{"formula": "MoSe₂", "sg": "#12", "case": "+2.25% (100) biaxial strain, out-of-plane dimension fixed", "xc": "r²SCAN+rVV10", "energy relative to the unstrained structure [meV/atom]": 14.42, "mean biaxial stress (tension positive) [GPa]": 4.635}
{"formula": "Ru4CuGa5", "sg": "P4/mmm", "xc": "DFT-r2SCAN", "ΔHf [eV/atom]": -0.3}
{"formula": "HfS₄Se₄Ti₂Zr", "sg": "#12", "case": "3 GPa", "xc": "PET-MAD-S 1.6+D3(BJ) (machine-learned potential)", "average volume per atom [Å3/atom]": 21}
{"formula": "Ag₄ScSr₂YZn₄", "sg": "#12", "xc": "MS-B86bl", "average DOS within approximately ±0.4 eV of the Fermi level [states/eV per atom]": 0.718}
{"formula": "Co₂Mo₃NiSi₃", "sg": "#156", "case": "[1-100] axis strained uniaxially by +1%", "xc": "DFT-HSE06", "calculated band gap [eV]": 0.0}
{"formula": "ordered W₀.₁₂₅Mo₀.₈₇₅", "sg": "#225", "xc": "MACE-MPA-0 (machine-learned potential)", "remark": "without LO-TO splitting", "top zone-centre optical mode [1/cm]": 207}
{"formula": "MgSn2Sb2", "sg": "Cmc21", "xc": "PET-MAD-S 1.6 (machine-learned potential)", "B0 [GPa]": 34}
{"formula": "Cs₂CuTe₂", "sg": "#12", "xc": "DFT-PBEsol", "average volume per atom [Å3/atom]": 37}
{"formula": "CGe₂Si₂", "sg": "#44", "case": "4 GPa", "xc": "DFT-r2SCAN", "calculated band gap [eV]": 0.0}
{"formula": "CaPt₃Si₂", "sg": "#191", "case": "keeping the CaNi₃Si₂ lattice", "xc": "r²SCAN+rVV10", "calculated band gap [eV]": 0.0}
{"formula": "CdCuMn₂", "sg": "#216", "xc": "DFT-r2SCAN", "average DOS within approximately ±0.2 eV of the Fermi level [states/eV per atom]": 0.578, "mean Fermi velocity ⟨vF⟩ [10⁵ m/s]": 4.786, "spin polarization near the Fermi level [%]": 3.74, "maximum site-projected spin moment [μB]": 3.908}
{"formula": "Ag₂AlNi₃", "sg": "#12", "xc": "PET-OMat-S (machine-learned potential)", "remark": "doubtful", "lowest Γ-point phonon frequency excluding acoustic modes (imaginary reported as negative) [1/cm]": 95.19}
{"formula": "AlNbO₆Sr₂", "sg": "#12", "xc": "SOGGA", "ΔHf [eV/atom]": -3.1}
{"formula": "RbTe", "sg": "P-62m", "xc": "DFT-HSE06", "unit-cell edge length a [angstrom]": 10.05, "c [angstrom]": 6.658, "ρ_calc [g/cm³]": 3.648, "mean nearest-neighbour distance [angstrom]": 3.258, "smallest first-neighbour distance of rubidium [angstrom]": 3.697, "distance from rubidium to the furthest atom in its first coordination sphere [angstrom]": 3.809}
{"formula": "Ba₅Mg", "sg": "#12", "xc": "DFT-PBEsol", "B0 [GPa]": 10}
{"formula": "Au₃CuIn₃Ni₃", "sg": "#156", "xc": "DFT (LDA)", "average DOS within approximately ±0.2 eV of the Fermi level [states/eV per atom]": 0.462}
{"formula": "Au₆InSn", "sg": "#65", "case": "shear strain of +2.25% between the [100] and [010] directions", "xc": "rSCAN", "average DOS within approximately ±0.2 eV of the Fermi level [states/eV per atom]": 0.345}
{"formula": "CGe", "sg": "#194", "xc": "GFN1-xTB (tight binding)", "remark": "doubtful: it relaxed to a cell whose proportions differ from the given one's by over 8%", "calculated band gap [eV]": 1.8}
{"formula": "HgPRu₂", "sg": "#63", "xc": "MACE-MPA-0 (machine-learned potential)", "remark": "doubtful: it relaxed to a cell whose proportions differ from the given one's by over 8%; without LO-TO splitting", "top zone-centre optical mode [1/cm]": 450}
{"formula": "K₄NiPdS₄", "sg": "#12", "case": "-3.6% (001) biaxial strain, out-of-plane dimension fixed", "xc": "DD-r²SCANH", "calculated band gap [eV]": 2.7}
{"formula": "Cr2AlInSe6", "sg": "Cm", "case": "spins ferromagnetic", "xc": "DFT-r2SCAN", "maximum site-projected spin moment [μB]": 3.177}
{"formula": "CaWS4", "sg": "P2/c", "xc": "DFT-HSE06", "calculated band gap [eV]": 1.1}
{"formula": "Au₂Pb₅", "sg": "#166", "case": "1.5 GPa", "xc": "DFT-r2SCAN", "average volume per atom [Å3/atom]": 28}
{"formula": "Cl₆NaSbSr", "sg": "#149", "case": "keeping the NaCaSbCl₆ lattice", "xc": "DFT-PBEsol", "B0 [GPa]": 24}
{"formula": "C₂GaMo₃", "sg": "#194", "xc": "DFT-r2SCAN", "average DOS within approximately ±0.4 eV of the Fermi level [states/eV per atom]": 0.651, "GH [GPa]": 110.0, "modulus of elasticity (Hill average) [GPa]": 285.1, "C11 [GPa]": 376.8, "C12 [GPa]": 166.9, "C13 [GPa]": 163.2}
{"formula": "C18H12F4", "sg": "P-1", "case": "-2% uniaxial strain along [010]", "xc": "r²SCAN+D3(BJ)", "average volume per atom [Å3/atom]": 10, "lab value": "unstrained C18H12F4 (P-1): volume = 10.41 Å³/atom (183 K, diffraction)"}
{"formula": "antiperovskite OSnSr₃", "case": "-1% (001) biaxial strain", "xc": "DFT-r2SCAN", "ρ_calc [g/cm³]": 4.896, "mean nearest-neighbour distance [angstrom]": 2.770, "smallest first-neighbour distance of tin [angstrom]": 3.607, "distance from tin to the furthest atom in its first coordination sphere [angstrom]": 3.636, "perpendicular strain ε⊥ along the (001) normal [%]": 0.548, "lab value": "unstrained OSnSr3 (perovskite type, Pm-3m): density = 4.78 g/cm³"}
{"formula": "HfGe2", "sg": "I4/mmm", "xc": "PET-OMat-S (machine-learned potential)", "ΔHf [eV/atom]": -0.2}
{"formula": "HfVNi4", "sg": "Pmmn", "case": "on the lattice of VMoNi4", "xc": "DFT-HSE06", "average DOS within approximately ±0.4 eV of the Fermi level [states/eV per atom]": 0.576}
{"formula": "Ni5AuCu4Bi2", "sg": "Cm", "xc": "optB88-vdW", "remark": "doubtful: it includes the strain energy of another functional's geometry", "ΔHf [eV/atom]": 0.2}
{"formula": "He", "sg": "#225", "xc": "r²SCAN+D3(BJ)", "remark": "doubtful: the cell may not be fully relaxed", "calculated lowest direct band-gap energy E_dir [eV]": 18.31}
{"formula": "Sc2TiNbGe2", "sg": "P-4m2", "case": "-3% biaxial strain in the (001) plane", "xc": "PET-OMAD-S (machine-learned potential)", "average volume per atom [Å3/atom]": 17}